Computed values

| Compound | Symmetry | Case | Theory | Calculated electronic band gap [eV] | lab value |
|---|---|---|---|---|---|
| BiMnO3 | Pnma | - | r²SCAN+U | 0.5 | BiMnO3 (monoclinic distorted perovskite, C2/c): band gap = 0.9 eV (powder, soft X-ray emission and absorption) |
| barium lead fluoride BaPbF<sub>4</sub> | P4/nmm | - | hybrid DFT (HSE06) | 5.3 | - |
| lithium strontium phosphide Li<sub>4</sub>SrP<sub>2</sub> | R-3m | - | DD-RSH-CAM with spin-orbit coupling | 1.9 | - |
| Li<sub>2</sub>SiN<sub>2</sub> | I-42d | - | DFT (r2SCAN) | 5.1 | - |
| 3R-MoSeS | R3m | - | hybrid DFT (HSE06) | 1.4 | MoSeS (Janus 1H monolayer, P3m1): optical gap = 1.75 eV (monolayer, 77 K, photoluminescence) |
| silica | Cmc2<sub>1</sub> | start: r²SCAN | GW (G0W0 from r²SCAN) | 9.9 | SiO2 (phase not stated): band gap = 9.0 eV (indirect) |
| Cs2YAlF6 | Fm-3m | - | hybrid DFT (HSE06) | 4.3 | - |
| AgIn<sub>2</sub>Te<sub>3</sub>I | Cm | - | hybrid DFT (HSE06) | 1.3 | - |
| LuMg2TaN4 | C2/c | - | G0W0 with spin-orbit coupling | 2.4 | - |
| rhodium iridium silicide Rh<sub>2</sub>Ir<sub>3</sub>Si<sub>3</sub> | P-3m1 | no spin | DFT-PBE | 0.0 | - |
| RbAlSiO4 | P63 | - | DFT (r2SCAN) | 5.3 | - |
| hafnium oxide | Pca2<sub>1</sub> | - | DFT-PBE | 4.4 | HfO2 (phase not stated): band gap = 5.6 eV |
| potassium bismuth scandium telluride K<sub>2</sub>BiScTe<sub>4</sub> | R-3m | - | HSE06 with spin-orbit coupling | 0.8 | - |
| strontium hexafluorotitanate | R-3 | - | hybrid DFT (HSE06) | 7.2 | - |
| thallium lanthanum fluoride TlLaF<sub>6</sub> | P2<sub>1</sub>/m | - | DFT (r2SCAN) | 3.5 | - |
| Li2ZnO2 | Fdd2 | - | hybrid DFT (HSE06) | 4.2 | - |
| Be<sub>2</sub>NI | P-42<sub>1</sub>m | - | r²SCAN+rVV10 | 1.5 | - |
| KCu2F7 | I4/mmm | - | DFT (r2SCAN) | 0.1 | - |
| TiP<sub>2</sub>O<sub>6</sub> | P-31c | - | r²SCAN+rVV10 | 2.8 | - |
| sodium indium selenide NaInSe<sub>2</sub> | R-3m | - | GW (G0W0 from r²SCAN) | 2.3 | - |
| YBe3As3 | R-3 | - | hybrid DFT (HSE06) | 0.7 | - |
| copper gallium tin selenide CuGaSnSe<sub>4</sub> | I-4 | - | DD-r²SCANH with spin-orbit coupling | 1.4 | CuGaSnSe4 (tetragonal): band gap = 1.42 eV |
| cesium palladium phosphide Cs<sub>2</sub>PdP<sub>2</sub> | Cmcm | - | DFT (r2SCAN) | 1.2 | - |
| LaB3O6 | C2 | - | DD-r²SCANH with spin-orbit coupling | 8.8 | - |